With PBEsol, we obtain for P incorporated on the S sublattice (next to 2 Cu) in CuGd2RbS4 (space group Cmcm, No. 63) (1 out of 16) a total magnetization of the cell of 55 μB and a maximum spin magnetic moment on a single atom of 6.900 μB.

Calculations on a (100) film of SrAl2Te4 (about 12 Å thick (on the ordered crystal's own axes)) with WC yield a calculated direct band gap of 1.768 eV.

With PBEsol, we obtain for Cu incorporated on the W sublattice in Al5W (space group P6322, No. 182) (1 out of 6) an average DOS within approximately ±0.4 eV of the Fermi level of 0.290 states/eV per atom.

Calculations on CuAg2 (space group P4/nmm, No. 129) with PBEsol yield an average DOS within approximately ±0.4 eV of the Fermi level of 0.283 states/eV per atom.

Calculations on a neutral Ta antisite on the Al site in AlTaY (space group P4/nmm, No. 129) (24-site supercell, all Δμ = 0 relative to the elemental phases) with PBEsol yield a formation enthalpy of 1.84 eV.

Calculations on the (100) surface of Sr2Ag2Ga (space group C2/c) (20.0 Å film) with r2SCAN+SOC yield an average DOS within approximately ±0.2 eV of the Fermi level of 0.558 states/eV per atom.

Calculations on Y incorporated on the Hf sublattice in HfS3 (hafnium trisulfide) (space group P21/m, No. 11) (1 out of 8) with HSE06+D3(BJ) yield a calculated largest gap near EF of 1.566 eV, a calculated highest occupied to lowest unoccupied eigenvalue gap of 0.264 eV, a total magnetization of the cell of 1 μB and a maximum spin magnetic moment on a single atom of 0.088 μB. Measurements on undoped HfS3 (ZrSe3 type, P21/m) find an optical gap of 2.8 eV (optical absorption).

Calculations on BiCu6AsTe8 (space group Amm2, No. 38) with PBEsol yield an average DOS within approximately ±0.4 eV of the Fermi level of 0.480 states/eV per atom and an alloy formation enthalpy from the I-42m parent compounds Cu3AsTe4 and Cu3BiTe4 of 5.743 meV per atom.

With PBEsol, we obtain for a Sn2Mg2Sr(100) slab (space group P4/nmm, No. 129) (slab thickness = 7.1 Å) a valence band maximum below the vacuum level of 3.03 eV.

With r2SCAN, we obtain for a neutral Ti vacancy (site 2 of 2) in CrVTi4N6 (space group C2/m, No. 12) (24-site supercell) (remark: doubtful) an average DOS within approximately ±0.4 eV of the Fermi level of 0.342 states/eV per atom, a spin polarization around the Fermi energy of 2.66 %, a total magnetization of the cell of 4.765 μB and a maximum spin magnetic moment on a single atom of 2.383 μB.

Calculations on a D022 Ni3Mo(100) slab (space group I4/mmm, No. 139) (slab thickness = 3.5 Å) with HISS yield a work function Φ of 4.91 eV.

Calculations on Cr incorporated on the W sublattice in W2C (ditungsten carbide) (space group P-31m, No. 162) (1 out of 18) with r2SCAN yield an energy of substitution of 0.22 eV.

Calculations on a neutral Mo vacancy in MoNb2N3 (space group P-6m2, No. 187) (48-site supercell) with r2SCAN yield a mean outward displacement of first-shell atoms from the defect site of 0.070 Å and a largest displacement of a host atom of 0.090 Å.

With PBEsol, we obtain for Ag incorporated on the Zn sublattice (site 3 of 3) in Ga3Zn4CuLa2 (space group C222, No. 21) (1 out of 12) an energy of substitution of 0.26 eV.

Calculations on Cd incorporated on the Ti sublattice in corundum-type titanium(III) oxide (1 out of 16) with PBEsol yield an energy of substitution of 4.22 eV.

With PBEsol, we obtain for NiSbAs (space group Pmn21) a ΔEf of -0.26 eV/atom.

With PBEsol, we obtain for Ag substituting for Pt (site 2 of 3) in Ca2Pt4ZnSi3 (space group P-4m2) (1 in 16) an average DOS within approximately ±0.4 eV of the Fermi level of 0.492 states/eV per atom.

With r2SCANh, we obtain for Sb incorporated on the P sublattice (site 2 of 4) in Al4Ga3P4As3 (space group R3m, No. 160) (1 out of 12) a calculated largest gap near EF of 2.081 eV and a calculated highest occupied to lowest unoccupied eigenvalue gap of 2.081 eV.

Calculations on TaZr2TiSe8 (space group C2/m, No. 12) with r2SCAN+D3(BJ) yield a mean atomic volume of 23.7 Å^3/atom.

Calculations on the (11-20) surface of LaHfAu2Ga2 (space group P-6m2) (6.7 Å film) with r2SCAN yield an average DOS within approximately ±0.2 eV of the Fermi level of 0.711 states/eV per atom.

Calculations on W2Se3Te (space group P2/m, No. 10) with r2SCAN+D3(BJ)-ATM yield a mean atomic volume of 22.1 Å^3/atom.

Calculations on a neutral Ta antisite on the Nb site in NbTa3C2N2 (space group P-6m2, No. 187) (32-site supercell, all Δμ = 0 relative to the elemental phases) with r2SCAN+SOC (remark: doubtful: it includes the strain energy of another functional's geometry) yield a formation enthalpy of -0.08 eV.

With LAK, we obtain for Pd4SiP (space group Fddd, No. 70) an average DOS within approximately ±0.4 eV of the Fermi level of 0.523 states/eV per atom.

Calculations on a Sn3As2S6(10-11) slab (space group P-3, No. 147) (slab thickness = 8.8 Å) with r2SCAN yield a valence band maximum below the vacuum level of 4.91 eV.

Calculations on a TaWVC3(11-20) slab (space group P3m1, No. 156) (slab thickness = 7.6 Å) with r2SCAN yield a calculated E_gap of 0.00 eV.

With PBEsol+DMFT, we obtain for Cd incorporated on the Cu sublattice in Cu2LuO4 (space group I41/a, No. 88) (1 out of 8) (remark: doubtful: the cells may differ in a second way, such as a distortion that only some of them made, so their differences needn't come from the stated change) a largest persistent d-electron local moment in the paramagnet of 0.538 μB.

Calculations on Na2H2Cl3F (space group Pm, No. 6) with HLE16 yield a calculated E_gap of 7.12 eV.

With r2SCAN+rVV10, we obtain for a substitutional Cl impurity in 3R graphite (carbon) (1.56% Cl substitution) (remark: doubtful: the cell's symmetry or starting geometry may have kept it from a lower structure) an a of 2.464 Å, a c-axis length of 10.18 Å, an avg. dopant–NN distance (3 neighbors) of 1.761 Å and a change in average atomic volume of 1.950 %.

Calculations on SnSSe (space group C2/c) with mBEEF (remark: doubtful: it includes the strain energy of another functional's geometry) yield a ΔEf of -0.37 eV/atom.

Calculations on a Ni5Ta(100) slab (space group C2/m, No. 12) (slab thickness = 3.8 Å) with HSE12s yield a calculated E_gap of 0.00 eV.

With HSE06, we obtain for FeRbS2 (space group Immm, No. 71) a calculated largest gap near EF of 2.470 eV, a calculated highest occupied to lowest unoccupied eigenvalue gap of 2.470 eV and a maximum spin magnetic moment on a single atom of 3.630 μB. As measured, FeRbS2 (C2/c) has an ordered moment of 1.8 μB (powder, for Fe, neutron diffraction).

With r2SCAN, we obtain for Ni4TiHf2Ge4 (space group Immm, No. 71) an average DOS within approximately ±0.4 eV of the Fermi level of 0.407 states/eV per atom.